First-principles data

Task: estimate the HSE result for LiGeSi7 in P-43m.
Answer: magnetic moment 0.00 μ_B/atom

Q: What does r²SCAN give for Lu3ZrC3 in I4132 (remark: the magnetic order is undecided)?
A: The magnetic moment is 0.14 μ_B/atom.

Task: estimate the r2SCAN+rVV10 result for 1T-SiTe2 in P-3m1.
Answer: magnetic moment 0.00 μ_B/atom

Q: What does r²SCAN give for Gd2C in P-3m1?
A: The magnetic moment is 5.32 μ_B/atom.
When Gd2C (anti-CdCl2-type layered rhombohedral, R-3m) is measured, the saturation moment per atom is 5.2 μB (single crystal, 2 K, vibrating sample magnetometry).

Task: estimate the r2SCAN+rVV10 result for PdAuAl in P-62m.
Answer: magnetic moment 0.00 μ_B/atom

Q: What does r²SCAN give for Cu3Sn2Sb2 in P-3m1?
A: The magnetic moment is 0.00 μ_B/atom.

Task: estimate the r2SCAN+rVV10 result for AgBe4Au7O16 in C2/m.
Answer: magnetic moment 0.00 μ_B/atom

Task: estimate the r²SCAN result for Mg10V2O13 in P-1.
Answer: magnetic moment 0.00 μ_B/atom

Task: estimate the r2SCAN+rVV10 result for Sc2HfPt3SnSb2 in P-4m2.
Answer: magnetic moment 0.00 μ_B/atom

Q: What does r²SCAN give for SnAs2O5 in Pbcn?
A: The magnetic moment is 0.00 μ_B/atom.

Task: estimate the r²SCAN result for Fe2Ni3Al in P4/mmm.
Answer: magnetic moment 1.22 μ_B/atom

Task: estimate the r²SCAN result for Cu7S4 in Pnma.
Answer: magnetic moment 0.00 μ_B/atom